{"compound": "YAlN2", "space_group": "#46", "method": "DFT (PBE)", "volume [Å³ per atom]": 14}
{"compound": "BaPbO2S", "space_group": "#123", "system": "at 4.5 GPa", "method": "PET-OMat-S (machine-learned potential)", "volume [Å³ per atom]": 19}
{"compound": "gamma-gallium selenide", "system": "+2.4% (0001) biaxial strain", "measured": "unstrained GaSe (R3m): band gap = 2.01 eV (295 K, photoluminescence peak)", "method": "GW (G0W0@PBE)", "calculated band gap [eV]": 1.3}
{"compound": "ScTaP2Cl2", "space_group": "#187", "method": "r2SCAN+D3(BJ)", "lattice constant a [Å]": 3.126, "lattice constant c [Å]": 13.65, "density [g/cm³]": 5.158, "mean distance to the nearest neighbour [Å]": 2.602}
{"compound": "SbTaBr8", "space_group": "#10", "method": "SevenNet-0+D3(BJ) (machine-learned potential)", "volume [Å³ per atom]": 31}
{"compound": "Sc2LaAlO6", "space_group": "#146", "method": "HSE06 hybrid DFT", "calculated smallest direct gap [eV]": 5.924}
{"compound": "In5AlPSb5", "space_group": "Cm", "system": "-1% uniaxial strain along [100]", "method": "DFT (PBE)", "volume [Å³ per atom]": 34}
{"compound": "LiWO3", "space_group": "#221", "method": "r2SCAN meta-GGA", "remark": "doubtful", "density of states within about 0.2 eV of the Fermi level [states/eV per atom]": 0.193}
{"compound": "CaCd2P2", "space_group": "P-3m1", "system": "at 6 GPa", "measured": "CaCd2P2 (P-3m1) at ambient pressure: band gap = 1.58 eV (powder, photoluminescence)", "method": "HSE06@PBE", "calculated band gap [eV]": 2.0}
{"compound": "BiSbTe3", "system": "sheet, +1.6% biaxial strain in its plane", "method": "r2SCAN+rVV10", "calculated band gap [eV]": 0.9}
{"compound": "SnGeSi2O8", "space_group": "#44", "system": "+2% (010) biaxial strain", "method": "BLYP", "mean electron mass [electron masses]": 0.29}
{"compound": "YAu2Tl", "space_group": "Fm-3m", "method": "MS2", "remark": "doubtful: it includes the strain energy of another functional's geometry", "energy of formation [eV per atom]": -0.6}
{"compound": "IrAgCuAl9", "space_group": "#99", "system": "ε_biax = +2.25% in the (001) plane, all other strains zero", "method": "DFT (PBEsol)", "remark": "doubtful", "energy relative to the unstrained cell [meV/atom]": 11.27}
{"compound": "Ni2Ge", "space_group": "Pnma", "method": "DFT (PBE)", "volume [Å³ per atom]": 12}
{"compound": "NaFe5F12", "space_group": "#65", "method": "PBE+U", "net moment [μB per atom]": 0.3}
{"compound": "Hf2ZrS2Se4", "system": "two-dimensional structure", "method": "HSE06@PBE", "electron affinity [eV]": 4.7}
{"compound": "InGaAlSb3", "space_group": "Imm2", "method": "DFT (PBEsol)", "remark": "without LO-TO splitting", "top optical phonon [cm⁻¹]": 314}
{"compound": "Hf2CoNi3Si4", "space_group": "#21", "method": "DFT (PBEsol)", "energy of formation [eV per atom]": -0.8}
{"compound": "Ti2CO2", "space_group": "I-4m2", "method": "GW (G0W0@PBE)", "calculated band gap [eV]": 1.8}
{"compound": "MgZn2O3", "space_group": "#119", "system": "-1.2% (001) biaxial strain", "method": "SevenNet-l3i5 (machine-learned potential)", "lowest optical phonon at the zone centre (negative if imaginary) [cm⁻¹]": 114.6}
{"compound": "WTiSi2", "space_group": "#187", "method": "DFT (PBEsol)", "volume [Å³ per atom]": 15}
{"compound": "TiCuAl2", "space_group": "#123", "method": "DFT (PBEsol)", "resistivity times mean free path, ρλ (in the basal plane) [10⁻¹⁶ Ω m²]": 15.71, "resistivity times mean free path, ρλ (along c) [10⁻¹⁶ Ω m²]": 9.868}
{"compound": "BaAlSn", "space_group": "P-6m2", "method": "DFT (PBEsol)", "elastic Debye temperature [K]": 255.8}
{"compound": "1T-PtSe2", "space_group": "P-3m1", "measured": "a = 3.724, c = 5.062 Å (trigonal, C6), density = 9.53 g/cm³", "method": "PBE+D3(BJ)", "lattice constant a [Å]": 3.772, "lattice constant c [Å]": 4.817, "density [g/cm³]": 9.877, "mean distance to the nearest neighbour [Å]": 2.526, "shortest distance from Se to its first shell of neighbours [Å]": 2.526, "longest distance from Se to its first shell of neighbours [Å]": 2.526}
{"compound": "olivine-type lithium cobalt arsenate", "method": "PBE+U", "energy of formation [eV per atom]": -1.8}
{"compound": "Cu2ClI", "space_group": "P3m1", "method": "GFN1-xTB (tight binding)", "elastic constant C13 [GPa]": 39.56, "elastic constant C33 [GPa]": 83.75, "elastic constant C44 [GPa]": 11.00}
{"compound": "CoPt3Cu2", "space_group": "#156", "system": "-1.5% (11-20) biaxial strain", "method": "revPBE", "net moment [μB per atom]": 0.4}
{"compound": "Be2Si", "space_group": "#225", "system": "-1% (001) biaxial strain", "method": "DFT-LDA", "volume [Å³ per atom]": 12}
{"compound": "beta-silicon nitride", "system": "ε_biax = +1.5% in the (0001) plane, all other strains zero", "method": "DFT (PBE)", "mean distance to the nearest neighbour [Å]": 1.761, "shortest distance from N to its first shell of neighbours [Å]": 1.760, "longest distance from N to its first shell of neighbours [Å]": 1.768}
{"compound": "L10 iron platinum", "space_group": "#123", "system": "at 5 GPa", "method": "DFT (PBE)", "change in volume [%]": -2.300}
{"compound": "Ba2CaB2O6", "space_group": "#12", "system": "-3% (001) biaxial strain", "method": "HSEsol", "calculated band gap [eV]": 5.7}
{"compound": "ordered Mg0.2Zn0.8S", "space_group": "#160", "method": "SevenNet-l3i5 (machine-learned potential)", "bulk modulus [GPa]": 67}